formula & space group & system & method & remark & result & measured \\
\hline
In$_2$PSb & P3m1 & under uniaxial strain of +1.5% in the [0001] direction & B3LYP & doubtful: the k-mesh, or the interpolation on it, may be too coarse & calculated direct gap E$_g$,dir 0.531 eV & - \\
niobium digermanide (NbGe$_2$) & Fddd & - & PBEsol & - & DOS at E$_F$ 0.437 states/eV per atom & - \\
α-aluminum hydride & - & - & LDA & - & harmonic average of the effective mass of holes over crystal directions 1.162 m0 & - \\
GaSc$_6$N$_7$ & Immm & (100) plane strained biaxially by -1% & PET-MAD-S 1.6 (machine-learned potential) & - & mean atomic volume 10.9 A^3/atom & - \\
zinc germanium nitride (ZnGeN$_2$) & P2$_1$/c & - & PBE & - & mean atomic volume 12.4 A^3/atom & ZnGeN2 (Pna21): volume = 11.40 Å³/atom (diffraction) \\
Pb$_3$Ge$_{13}$ & P3m1 & - & PET-OMat-S (machine-learned potential) & - & bulk modulus B 46 GPa & - \\
PbCd$_3$Te$_4$ & Amm2 & - & AM05 & without LO-TO splitting & highest optical phonon frequency at Γ 141 cm^-1 & - \\
Sc2Co17B3 & R-3m & - & PBE & - & lattice parameter along the a axis 8.446 Å; lattice parameter c 12.27 Å & - \\
Ti$_2$ZrPb$_3$O$_9$ & Pmm2 & +1.6% biaxial strain in (001), no Poisson relaxation & PBE & - & average nearest-neighbor distance 2.026 Å; distance from oxygen to the closest atom in its first coordination shell 1.731 Å; distance from O to its farthest first-shell neighbor 2.156 Å & - \\
HgZnSeTe & P3m1 & - & PBEsol & - & calculated density 6.912 g/cm³; average nearest-neighbor distance 2.546 Å; lattice parameter along the a axis 4.309 Å; lattice parameter c 7.060 Å; average Hg-site bond length (4 nearest neighbors) 2.698 Å & - \\
Al$_2$GaInO$_6$ & R3 & +3% uniaxial deformation along [11-20], cell otherwise fixed & optB88-vdW & - & calculated band gap 2.62 eV & - \\
TiHf$_4$CN$_4$ & R3m & - & PBE & - & E$_{form}$ -1.60 eV/atom & - \\
K3VO3 & P213 & - & PBE+U & - & lattice parameter along the a axis 8.619 Å & - \\
CoHfLi$_2$P$_2$ & P-4m2 & - & PBE & - & calculated density 5.331 g/cm³; average nearest-neighbor distance 2.531 Å; lattice parameter along the a axis 3.864 Å; lattice parameter c 6.536 Å; average Hf-site bond length (4 nearest neighbors) 2.509 Å & - \\
3C-silver & - & - & revPBE & - & elastic stiffness c44 39.83 GPa & C44 = 46.1 GPa (single crystal) \\
MoVC & P3m1 & (11-20) plane strained biaxially by -1% & rev-vdW-DF2 & - & mean atomic volume 11.5 A^3/atom & - \\